Ta3Hf2C5 (R-3m), +2% biaxial strain in (0001), no Poisson relaxation; DFT-PBEsol; theoretical electronic band gap: 0.0 eV
V4TiSi3 (I4/mcm), (001) in-plane biaxial strain of -1.2%; DFT-PBE; theoretical electronic band gap: 0.0 eV
TiZrPb2O6 (Pmm2); LAK (remark: doubtful: it includes the strain energy of another functional's geometry); formation energy per atom: -2.8 eV per atom
ZnHg2Be3Te6 (P3m1); PET-MAD-S 1.6 (machine-learned potential); mean atomic volume: 28 Å³/atom
ordered Mg0.5Zn0.5O (Pmn2_1); DFT-r2SCAN; electron effective mass: 0.30 m0
Ti2PbBaO6 (Imm2); DFT-PBE; mean atomic volume: 13 Å³/atom
Ti2HfBa3O9 (P4/mmm); mBJ (remark: doubtful); directionally averaged hole effective mass (harmonic mean): 1.504 m0
stishovite (SiO2); DFT (LDA); elastic constant C33: 741.9 GPa; elastic constant C44: 251.9 GPa; Voigt-Reuss-Hill Poisson ratio ν_VRH: 0.215; vL (polycrystal): 11.86 km/s; speed of sound (shear waves, polycrystal): 7.144 km/s; θD^el: 1190 K [expt.: C33 776 GPa (stishovite (rutile structure), 298 K), C44 258 GPa (single crystal, Brillouin scattering), Poisson's ratio 0.217 (stishovite), longitudinal speed of sound 11.78 km/s (polycrystal, ultrasonic), transverse speed of sound 7.12 km/s (stishovite, polycrystal, 298 K, ultrasonic interferometry), Debye temperature 1217 K (stishovite, 298 K, from elastic constants, from room-temperature elastic moduli)]
Pt3Nb (Pm-3m); DFT (LDA); lowest Γ-point phonon frequency excluding acoustic modes (imaginary reported as negative): 109.2 cm⁻¹
NbBiO4 (Cmmm); SevenNet-l3i5 (machine-learned potential); compression modulus: 141 GPa
anatase-type ZrO2 (I41/amd); DFT-PBE; mean atomic volume: 14 Å³/atom [expt.: ZrO2 (P21/c): volume 11.72 Å³/atom (diffraction)]
NbCsF6 (R-3); DFT-PBEsol (remark: without LO-TO splitting); ω_max(Γ): 656 cm⁻¹
Zn5Pd5Zr2 (Cm); DFT-PBE; shortest Pd–X distance (X in the first shell): 2.481 angstrom; d_max from Pd to its first coordination shell: 3.170 angstrom
Mn3SnN (R-3m); DFT (LDA); electronic density of states near the Fermi level (within about 0.4 eV): 0.629 states/eV per atom; largest atomic spin magnetic moment: 2.923 μ_B [expt.: Mn3SnN (T1 tetragonal (c/a > 1)): ordered moment 3.5 μB (for Mn, Mn(III) site, approximate, preliminary data, neutron diffraction)]
Nb2W (Fmmm); DFT-PBEsol; mean atomic volume: 17 Å³/atom
MoNbCN (P3m1); SevenNet-l3i5 (machine-learned potential); elastic constant C11: 402.9 GPa; elastic constant C12: 251.9 GPa; elastic constant C13: 259.6 GPa; elastic constant C33: 562.6 GPa; elastic constant C44: -131.7 GPa
CaCs2H2Cl2 (P4/mmm); DFT (LDA) (remark: without LO-TO splitting); ω_max(Γ): 928 cm⁻¹
TaY3O7 (C222_1), -2% [010] uniaxial strain; DFT-PBEsol; d_max from Ta to its first coordination shell: 2.016 angstrom; avg. transverse strain εT: 0.569 %
MoNb2TiN4 (P3m1), (11-20) in-plane biaxial strain of +1%; revPBE; theoretical electronic band gap: 0.0 eV
Cd2SSe (P3m1), +1.5% uniaxial strain along [0001]; DFT (LDA); lowest Γ-point phonon frequency excluding acoustic modes (imaginary reported as negative): 39.91 cm⁻¹
Li2GeMoO6 (R-3), external pressure of 2 GPa; DFT-r2SCAN (remark: doubtful); electron effective mass: 1.62 m0
Fe8Co7Ni (P4/mmm), +1% biaxial strain in the (001) plane, other dimensions held; WC; theoretical electronic band gap: 0.0 eV
Ag3Ca3P2As (P-6); r²SCAN+D3(BJ); formation energy per atom: -0.9 eV per atom
ordered NiGe0.125Si0.875 (Cm); WC; electronic density of states near the Fermi level (within about 0.4 eV): 0.280 states/eV per atom